[DFT (PBEsol)] CoPt3 (P4/mmm): VRH Poisson's ratio = 0.331, longitudinal wave speed cL in a polycrystal = 4.611 km s⁻¹, polycrystalline transverse sound velocity = 2.317 km s⁻¹, elastic Debye temperature θD = 321.1 K
[HSE12] RhSn2 (#64), +2% uniaxial strain parallel to [100]: atomic volume = 20 A^3/atom [observed: unstrained RhSn2 (I4/mcm): volume = 19.37 Å³/atom (diffraction)]
[DFT (PBEsol)] Mn4Pt2CuAg (#21): atomic volume = 14 A^3/atom
[r2SCAN meta-GGA] ScTaC2 (#59), -2% uniaxial strain parallel to [100]: atomic volume = 12 A^3/atom
[HSE06 hybrid DFT] RbYIn2I6 (#146) (remark: doubtful): me* = 1.82 mₑ
[DFT-LDA] CsCdCoH6 (P312), at 3 GPa: me* = 0.93 mₑ
[rVV10] C6Br4F8N2O6 (#2): minimum optical phonon frequency ω_min at the Γ point (imaginary modes negative) = 13.64 cm⁻¹
[HSE06 hybrid DFT] SrWPO2 (P4/mmm), at 4 GPa: DOS within ~0.2 eV of EF = 0.175 states/eV per atom
[mBEEF] Na2Nb2Se3Te (#156) (remark: doubtful): me* = 0.48 mₑ
[mBEEF] Ba3RhC3N3 (P63/m): mh* (harmonic average over directions) = 1.512 mₑ
[r2SCAN+D3(BJ)] C8H7BrO2Ru (#2) (remark: doubtful): me* = 2.57 mₑ
[r2SCAN meta-GGA] PdCoIn4 (#123): ρ = 8.416 g/cm³, ⟨dNN⟩ = 2.687 Å, a-axis length = 4.414 Å, lattice parameter c = 6.325 Å, avg. NN distance at the Co site (8 neighbors) = 2.672 Å
[r2SCAN meta-GGA] HfTi2Ta2N5 (R-3m): ρ = 11.31 g/cm³, ⟨dNN⟩ = 2.173 Å, a-axis length = 3.078 Å, lattice parameter c = 37.89 Å, avg. NN distance at the Ta site (6 neighbors) = 2.197 Å
[HSE06 hybrid DFT] USn (R-3m), +0.8% uniaxial strain along [0001] (remark: doubtful: it relaxed to a cell whose proportions differ from the given one's by over 8%): atomic volume = 26 A^3/atom
[HSE06 hybrid DFT] Nb3Mo2CrC2N4 (#8): atomic volume = 10 A^3/atom
[r2SCAN meta-GGA] AgCu2TiSe4 (#121), keeping the AgCu2SnSe4 lattice: ⟨dNN⟩ = 2.464 Å, avg. NN distance at the Ti site (4 neighbors) = 2.429 Å